Task: estimate the DFT-r2SCAN result for AlSCl (space group P3m1, #156).
Answer: electronic dielectric constant 3.51

Task: estimate the DFT-PBE result for La$_{3}$UGe$_{8}$ (space group P$\bar{4}$m2, #115).
Answer: mean atomic volume 24 A^3/atom

In the lab, BiF5 (I4/m) shows a volume of 15.26 Å³/atom (diffraction).
Task: estimate the r²SCAN+D4 result for BiF$_{5}$ (space group C2/c, #15).
Answer: mean atomic volume 15 A^3/atom

Task: estimate the DFT-PBE result for Rb$_{4}$PbO$_{4}$ (space group P$\bar{4}$2$_{1}$c, #114).
Answer: mass density 4.64 g/cm3, decomposition energy (negative if stable) 36 meV atom⁻¹ and atomisation energy per atom 3.23 eV atom⁻¹